First-principles data

Within MACE-MPA-0 (machine-learned potential), Ta11Mn (Cmmm) is found to have a bulk modulus of 216 GPa. Within DFT-r2SCAN, tetragonal Co$_{7}$Ir (I4/mmm, tetragonal) is found to have a volume of 11.5 Å³/atom. trigonal RbLiGeF$_{6}$ (P312, trigonal) (+3% equibiaxial strain in (11$\bar{2}$0)) was studied in PBEsol0, where its calculated band gap equals 9.25 eV. Within DFT-r2SCAN, monoclinic Ru$_{4}$NiRh$_{3}$Co$_{6}$ (Pm, monoclinic) (remark: doubtful) is found to have a formation energy of 0.10 eV/atom. monoclinic Co$_{5}$Pd$_{2}$ (C2/m, monoclinic) was studied in SevenNet-0 (machine-learned potential), where its lowest optical phonon at the zone centre (negative if imaginary) equals 83.09 cm⁻¹. monoclinic HfS$_{3}$ (P2$_{1}$/m, monoclinic) (ε_[100] = -1.5%, uniaxial) was studied in HSE06+D3, where its lattice constant a equals 5.002 Å, its lattice constant b equals 3.584 Å, its lattice constant c equals 9.142 Å, its density equals 5.604 g/cm³, its mean distance to the nearest neighbour equals 2.314 Å and its shortest distance from S to its first shell of neighbours equals 2.055 Å. In experiments on HfS3 (monoclinic ZrSe3-type, P21/m), a = 5.114, b = 3.608, c = 8.974 Å (powder XRD, on the paper's own axes). In experiments on unstrained HfS3 (P21/m), the density is 5.7 g/cm³. Within vdW-DF2, orthorhombic Sn$_{3}$HfO$_{8}$ (C222, orthorhombic) (same cell size and shape as Sn$_{3}$GeO$_{8}$) is found to have a calculated band gap of 1.67 eV. Within DFT-HSE06, NaCl-type AmP (remark: doubtful; without LO-TO splitting) is found to have a highest zone-center phonon of 188 cm-1.